First-principles data

HSE12 gives CaMg$_{2}$Pt$_{3}$ in P4/mmm a cell volume per atom of 17 Å3/atom. LDA gives Heusler NbNi$_{2}$Sn a cell volume per atom of 14 Å3/atom. When it is measured, the volume is 14.74 Å³/atom (diffraction). PET-MAD-S 1.6 (machine-learned potential) predicts that In$_{6}$P$_{3}$As$_{2}$Sb in P3m1 has a wavenumber of the lowest-lying optical phonon at the Brillouin zone centre (negative if imaginary) of 27.79 cm⁻¹, a mean κ$_{lat}$ (T = 300 K) of 12.51 W/m-K, a phonon thermal conductivity κ$_{ph}$ in the plane normal to c at 300 K of 13.51 W/m-K, a lattice thermal conductivity in the c direction at 300 K of 10.51 W/m-K and a mean phonon thermal conductivity κ$_{ph}$ at 300 K, excluding phonon-isotope scattering of 12.54 W/m-K. DD-RSH-CAM gives Al2GaInN4 in Amm2, orthorhombic a calculated band gap of 3.3 eV. PBEsol predicts that K2Tl3InBr6 in C2 (+1.5% biaxial strain in the (001) plane) has a cell volume per atom of 35 Å3/atom. LDA predicts that chalcopyrite MgSiAs$_{2}$ (remark: without LO-TO splitting) has an ω$_{max}$(Γ) of 393 cm⁻¹. PBEsol gives Cr3Co6In2Ga in Immm a cell volume per atom of 12 Å3/atom. HSE06 gives rock-salt MgSe in Fm$\bar{3}$m (uniaxial strain ∥ [111]: -3%) a wavenumber of the lowest-lying optical phonon at the Brillouin zone centre (negative if imaginary) of 190.9 cm⁻¹. HSE06 gives In$_{7}$P$_{3}$As$_{4}$ in R3m (remark: doubtful: it includes the strain energy of another functional's geometry) a formation energy of -0.3 eV per atom. MS1 predicts that Cu$_{4}$S$_{3}$O in I$\bar{4}$2m has a N(E) within ~0.2 eV of E$_{F}$ of 0.427 states/eV per atom. optB88-vdW predicts that Hf$_{3}$SnC in Pm$\bar{3}$m has a Poisson's ratio (Voigt–Reuss–Hill average) of 0.452, a longitudinal acoustic velocity (polycrystalline average) of 3.702 km s⁻¹, a transverse sound velocity v$_{t}$ of the polycrystalline aggregate of 1.096 km s⁻¹ and an elastic Debye temperature θ$_{D}$ of 140.9 K. r²SCAN+D3(BJ) predicts that CaZnOS in P6$_{3}$mc (uniaxial strain ∥ [11$\bar{2}$0]: +0.75%) has a calculated band gap of 3.4 eV. In experiments on unstrained CaZnOS (P63mc), the band gap is 3.7 eV (experimental value quoted from Sambrook et al. 2007).